DD-RSH-CAM run on magnesium mercury sulfide Mg3HgS4 (P-43m) finished: theoretical band gap = 3.6 eV
r²SCAN0 run on silver indium telluride AgInTe2 (P-4m2) finished: theoretical band gap = 1.6 eV [experiment: AgInTe2 (I-42d): band gap = 0.96 eV]
HSE06 run on Ca2GeTe3 (P-3m1) finished: theoretical band gap = 2.1 eV
HSE06 run on AgGaTe2O8 (C2/m), on the lattice of AgInTe2O8 finished: theoretical band gap = 2.1 eV
TASK run on MgTe (P-3m1) finished: theoretical band gap = 3.9 eV [experiment: MgTe (phase not stated): band gap = 3.5 eV (approximate)]
GW (G₀W₀@HSE06) run on Sr4TeSe3 (P4/mmm) finished: theoretical band gap = 3.6 eV
vdW-DF2 run on intermetallic NbRuPtCu (Pmmm) finished: theoretical band gap = 0.0 eV
GW (G₀W₀@PBE) run on sodium copper gold carbide Na3Cu2AuC6 (C2/m) finished: theoretical band gap = 2.0 eV
optB86b-vdW run on intermetallic LaTiIr2Ga (I-4m2) finished: theoretical band gap = 0.0 eV
HSE06 run on yttrium scandium germanide YScGe2 (Pm) finished: theoretical band gap = 0.0 eV
HSE06 run on BaSrLuAsO6 (F-43m) finished: theoretical band gap = 5.3 eV
WC run on intermetallic CuAuSn (R-3m) finished: theoretical band gap = 0.0 eV
WC run on Pb2SiO4 (I4/mmm) finished: theoretical band gap = 1.4 eV
LDA run on wurtzite GaN (P6_3mc), shear strain of +4.5% between the [0001] and [1-100] directions finished: theoretical band gap = 1.9 eV [experiment: unstrained GaN (wurtzite, P63mc): band gap = 3.39 eV (298 K)]
vdW-DF2 run on intermetallic Nb2TaMo (Pmmm) finished: theoretical band gap = 0.0 eV
LDA run on strontium indium tin germanide Sr3In2SnGe (Imm2), cell parameters taken from Sr3Al2SnGe finished: theoretical band gap = 0.0 eV
HSE06 run on CsKRb2Li4Te4 (I4mm) finished: theoretical band gap = 3.1 eV
HISS+SOC run on InGa5B2P8 (R3m) finished: theoretical band gap = 1.2 eV
HSE06 run on hafnium vanadium carbide Hf3VC4 (Pmmm) finished: theoretical band gap = 0.0 eV
vdW-DF-cx run on AlAu3 (Pm-3m) finished: theoretical band gap = 0.0 eV
HISS run on copper mercury aluminum selenide CuHg2AlSe4 (I-42m) finished: theoretical band gap = 1.4 eV
r2SCAN run on tantalum niobium carbide Ta5NbC4 (P4/m) finished: theoretical band gap = 0.0 eV
r²SCANh run on In6PSb5 (C222), at 1.5 GPa finished: theoretical band gap = 0.7 eV
GFN1-xTB (tight binding) run on Ge5C (Imm2) finished: theoretical band gap = 0.0 eV
GLLB-SC run on CuAu-ordered InGaP2 (P-4m2), ε_[001] = -0.5%, uniaxial finished: theoretical band gap = 1.8 eV [experiment: InGaP2 (phase not stated): band gap = 1.83 eV (p-type)]
LDA+SOC run on Ti3C2Ga (P6_3/mmc) finished: theoretical band gap = 0.0 eV
DD-r²SCANH+SOC run on HfZr2Se3S3 (P1) finished: theoretical band gap = 1.4 eV
HSE12s run on intermetallic YMnAl2 (Cmcm) finished: theoretical band gap = 0.0 eV
PBEsol run on potassium manganese selenide KMnSe2 (I-4m2), cell parameters taken from KMnTe2 finished: theoretical band gap = 0.0 eV
r²SCAN+D4 run on intermetallic BaMgZnAl (F-43m), at 1.5 GPa finished: theoretical band gap = 0.0 eV
HSE06 run on Co3N (P6322), -1.5% biaxial strain in the (11-20) plane finished: theoretical band gap = 0.0 eV
AM05 run on dreyerite (BiVO4) finished: theoretical band gap = 2.7 eV